CsH (No. 221), +1% equibiaxial strain in (111)
functional: GGA-PBEsol
calculated band-gap energy: 2.47 eV
lab value: CsH (Fm-3m): band gap 4.4 eV (at zero pressure)

CCl3F3Si (No. 12), at 3 GPa
functional: HSE06+D3
calculated band-gap energy: 7.73 eV

Pt7Co (No. 225), -2% equibiaxial strain in (001)
functional: PBEsol+DMFT
calculated band-gap energy: 0.00 eV

Y2Pt3PdSn2 (P3m1), on the lattice of Y2Pt3PdGa2
functional: GGA-PBEsol
calculated band-gap energy: 0.00 eV

Ga3Al5P4As4 (No. 1), -4.5% strain along [100], no Poisson relaxation
functional: GGA-PBEsol
calculated band-gap energy: 0.00 eV

BaAsO3 (No. 225)
functional: HSE
calculated band-gap energy: 1.35 eV

V6AlGa (Amm2)
functional: LDA
calculated band-gap energy: 0.00 eV

SbCl5 (No. 14), at 3 GPa
functional: HSE06+D3(BJ)
calculated band-gap energy: 2.93 eV

NbBiSn2O6 (No. 146), +1.5% strain applied along the [11-20] axis
functional: GW (G0W0@r2SCAN)
calculated band-gap energy: 3.03 eV

Cr3K2CsTe6 (No. 12), spin-polarized, FM
functional: GGA-PBEsol
calculated band-gap energy: 0.44 eV

TaHf2Te6 (No. 12)
functional: AM05
calculated band-gap energy: 0.00 eV

ZrBi2PbO6 (No. 146)
functional: HSE
calculated band-gap energy: 3.34 eV

ZnTe (No. 181), at 4 GPa
functional: r²SCAN
calculated band-gap energy: 1.13 eV
lab value: ZnTe (F-43m) at ambient pressure: band gap 2.39 eV (2 K)

C14H6Br2O2 (No. 2)
functional: HSE06+D3(BJ)
calculated band-gap energy: 2.21 eV

CdPb2S2Se (No. 12)
functional: HSE
calculated band-gap energy: 1.01 eV

In4S2SeTe3 (Imm2), on the lattice of Sb4S2SeTe3
functional: r²SCAN
calculated band-gap energy: 0.00 eV

Sn4Pt (No. 68), shear strain of +2.25% between the [010] and [001] directions
functional: HSE
calculated band-gap energy: 0.00 eV
lab value: unstrained Sn4Pt (orthorhombic Sn4Pt type, Ccce): band gap 0 eV (metallic, no gap)

CdNi5 (Cmmm)
functional: r²SCAN
calculated band-gap energy: 0.00 eV

PdLaSi2 (No. 63), +1.5% equibiaxial strain in (001)
functional: GGA-PBEsol
calculated band-gap energy: 0.00 eV

monoclinic Cu2SiS3 (No. 9)
functional: r2SCAN0
calculated band-gap energy: 3.60 eV
lab value: band gap 2.56 eV (powder)

SnSiNi6Ge4 (No. 191)
functional: PBEsol+DMFT
calculated band-gap energy: 0.00 eV

CaGeS2O8 (No. 166)
functional: HSE12s
calculated band-gap energy: 5.17 eV

AlCuHf4 (No. 123), using the Ti4CuAl cell parameters
functional: r²SCAN
calculated band-gap energy: 0.00 eV

CdZnFr2As2 (No. 187), +1% equibiaxial strain in (0001)
functional: SG4
calculated band-gap energy: 0.00 eV

AlPTe2Se2 (No. 1)
functional: DD-RSH-CAM
calculated band-gap energy: 1.55 eV

2H-SiC, initial structure: wurtzite
functional: GW (G0W0@r2SCAN)
calculated band-gap energy: 3.30 eV
lab value: band gap 3.2 eV (2H)

Mo3SnSe3Te5 (No. 156)
functional: rev-vdW-DF2
calculated band-gap energy: 0.00 eV

tetragonal RhTi, -2% equibiaxial strain in (001)
functional: HSEsol
calculated band-gap energy: 0.00 eV
lab value: unstrained RhTi (phase not stated): band gap 0 eV (a metal, no gap)

SnAs4Se7 (No. 164)
functional: LDA
calculated band-gap energy: 0.23 eV

C5H7N11O6 (No. 2), at 2 GPa
functional: HSE06+D3(BJ)
calculated band-gap energy: 3.04 eV

Na2AuCoO4 (Pm), at 6 GPa
functional: HSE
calculated band-gap energy: 3.43 eV

Gd2Ni8PbGe (Immm)
functional: GGA-PBEsol
calculated band-gap energy: 0.00 eV